Calculated properties

- LuIn3 in Pm-3m: PBEsol volume 23.1 A^3/atom; vs measured: volume 23.59 Å³/atom (diffraction)